Simulation summary

Calculations on alpha-WB [I4$_1$/amd, tetragonal] (-1% (001) biaxial strain) with GGA-PBE yield a density of states within about 0.2 eV of the Fermi energy of 0.298 states/eV per atom.
Calculations on TiSnS4 [P-3m1] (-1.2% biaxial strain in the (0001) plane) with PBE+D3(BJ) yield an energy relative to the unstrained structure of 3.305 meV/atom and an average in-plane normal stress (+ tensile, − compressive) of -2.075 GPa.
Calculations on an ultrathin sheet of ordered MoS$_{0.5}$Se$_{1.5}$ (uniaxial strain ε$_{xx}$ = +4%, x ∥ shortest lattice vector) with rev-vdW-DF2 (remark: doubtful) yield an ionization energy of 5.4 eV.
Calculations on Pb2MoO5 [C2/m] with GGA-PBE yield an atomic volume of 19 Å3/atom. Measurements on it find a volume of 17.19 Å³/atom (293 K, diffraction).
Calculations on Ir$_4$NiSi$_{10}$ [I4/m, tetragonal] with GGA-PBEsol yield a density of states within about 0.4 eV of the Fermi energy of 0.294 states/eV per atom.
With PET-OMAD-S (machine-learned potential), we obtain for Y5Si3 [P63/mcm] (-1% uniaxial strain along [0001]) an atomic volume of 24 Å3/atom.
Calculations on Li$_2$TaNbO$_6$ [R3, rhombohedral] (-1% uniaxial strain parallel to [0001]) with GGA-PBEsol yield a lattice parameter along the a axis of 5.153 Å, a cell length c of 13.65 Å, a mass density of 6.087 g/cc, an average nearest-neighbor distance of 1.932 Å, a shortest Li nearest-neighbour distance of 2.035 Å and a distance from Li to its farthest first-shell neighbor of 2.277 Å.
With GGA-PBE, we obtain for Na$_2$TaNbO$_6$ [Pmm2, orthorhombic] a formation energy per atom of -2.6 eV per atom.
Calculations on Al5Cl9 [R-3c] (at 6 GPa) with DFT-LDA yield a theoretical direct gap E$_g$,dir of 1.764 eV.
Calculations on LiFe$_6$Ge$_3$Si [R3m, rhombohedral] with GGA-PBE yield a theoretical E$_g$ of 0.0 eV.
Calculations on MnPtSb [F-43m] with r2SCAN meta-GGA yield an atomic volume of 20 Å3/atom. As measured, MnPtSb (F-43m) has a volume of 19.96 Å³/atom (diffraction).
With MEAM (force field), we obtain for B2 CoAl an atomic volume of 12 Å3/atom.
Calculations on a sheet of C with PBE+D3(BJ) (remark: doubtful) yield an electron work function of 4.3 eV.
With GW (G₀W₀@PBE), we obtain for ordered Hf$_{0.5}$Ti$_{0.5}$O$_2$ [I$\bar{4}$m2, tetragonal] (at 10 GPa) a theoretical E$_g$ of 4.0 eV. Experimentally, Hf0.5Ti0.5O2 (orthorhombic, Pbcn) has an optical gap of 3.42 eV (film, annealed, indirect allowed transition, XPS Hf:Ti 0.38:0.62, optical absorption).
With r2SCAN meta-GGA, we obtain for ordered NiGe$_{0.5}$Si$_{0.5}$ [P2$_1$/m, monoclinic] (at the lattice parameters of Pt$_2$GeSi) a density of states within about 0.2 eV of the Fermi energy of 0.374 states/eV per atom.
Calculations on HfVRe [Imma, orthorhombic] ([001]–[100] shear strain: +3%) with GGA-PBEsol yield an average nearest-neighbor distance of 2.701 Å, a shortest V nearest-neighbour distance of 2.552 Å and a distance from V to its farthest first-shell neighbor of 2.607 Å.